Calculated properties

iron vanadium oxide FeV3O7 (space group R-3, rhombohedral)
functional: PBE+U
total magnetic moment per atom: 0.09 Bohr magnetons per atom

iron nickel boride FeNiB2 (space group Amm2, orthorhombic), -0.75% strain applied along the [100] axis
functional: GGA-PBE
total magnetic moment per atom: 0.30 Bohr magnetons per atom

iron tantalum selenide FeTaSe4 (space group P-6m2, hexagonal), FM
functional: vdW-DF-cx
total magnetic moment per atom: 0.29 Bohr magnetons per atom

Y-Fe compound YFe3 (space group R-3m, rhombohedral)
functional: DFT-LDA
remark: doubtful: the result may owe much to the strain of another method's geometry
total magnetic moment per atom: 1.46 Bohr magnetons per atom
experiment: net moment = 1.22 μB/atom (at a low temperature)

AlVN2H (space group P-6m2), +2% biaxial strain in the (0001) plane
functional: GGA-PBE
total magnetic moment per atom: 0.16 Bohr magnetons per atom

HfMn6Sn6 (space group P6/mmm), +1.5% uniaxial strain along [0001], other dimensions held
functional: GGA-PBEsol
total magnetic moment per atom: 0.99 Bohr magnetons per atom

hafnium chromium nitride HfCr3N4 (space group Pm-3m, cubic)
functional: GGA-PBEsol
remark: not the ground state
total magnetic moment per atom: 1.01 Bohr magnetons per atom

magnesium cobalt chromium oxide MgCoCrO4 (space group Pnma, orthorhombic)
functional: r²SCAN
total magnetic moment per atom: 0.43 Bohr magnetons per atom

Mg3B2MnO8 (space group Pmc21, orthorhombic)
functional: PBE+U
total magnetic moment per atom: 0.21 Bohr magnetons per atom

Fe-Co-Pt compound Fe4Co3Pt (space group Cmmm, orthorhombic)
functional: GGA-PBE
total magnetic moment per atom: 2.13 Bohr magnetons per atom

BaMoP2O8 (space group C2/m), -1% uniaxial strain along [001]
functional: DFT-LDA
total magnetic moment per atom: 0.17 Bohr magnetons per atom

Co-Ni-Pd compound CoNi4Pd5 (space group P-6m2, hexagonal), cell parameters taken from CoNi4Cu5
functional: r²SCAN
total magnetic moment per atom: 0.62 Bohr magnetons per atom